Benchmark for Si5H8Cl4 (I-4)

Volume: calculated: r2SCAN+rVV10 16.75 Å³/atom; r2SCAN+D4 17.09 Å³/atom | experiment: 17.44 Å³/atom (150 K, diffraction)